Computed values

- ReSSe (P-6m2): vdW-DF-cx (remark: doubtful: it includes the strain energy of another functional's geometry) E_f -0.25 eV atom⁻¹
- Ru3Ir (#25): r2SCAN meta-GGA E_f -0.05 eV atom⁻¹
- MoZrN2 (P-6m2): DFT-LDA E_f -1.30 eV atom⁻¹
- AuAgGa2 (#225): MS2 (remark: doubtful: it includes the strain energy of another functional's geometry) E_f -0.03 eV atom⁻¹
- Nd3Tl (#221): r2SCAN meta-GGA E_f -0.35 eV atom⁻¹
- MoAl2B2 (#44): DFT (PBE) (remark: doubtful: it includes the strain energy of another functional's geometry) E_f 0.03 eV atom⁻¹
- RuCoAl2 (#225): DFT (PBE) E_f -0.62 eV atom⁻¹
- HgZnS2 (P3m1): DFT (PBE) E_f -0.42 eV atom⁻¹
- Hf2SSeTe2 (#156), P3m1 order with 30% unlike pairs: optB88-vdW (remark: doubtful: it includes the strain energy of another functional's geometry) E_f -1.22 eV atom⁻¹
- ordered Hf0.5Ti0.5O2 (#115): r2SCAN meta-GGA (remark: doubtful: it includes the strain energy of another functional's geometry) E_f -3.42 eV atom⁻¹; vs measured: HfTiO4 (orthorhombic alpha-PbO2 type, disordered, Pbcn): formation enthalpy = -2034 kJ/mol (powder, 298 K, oxide-melt solution calorimetry with tabulated oxide enthalpies)
- TiVO4 (#119), started as F222: SCAN (remark: doubtful: it includes the strain energy of another functional's geometry) E_f -2.98 eV atom⁻¹
- Hg4ZnSeTe4 (#160): revPBE+D3(BJ) E_f -0.11 eV atom⁻¹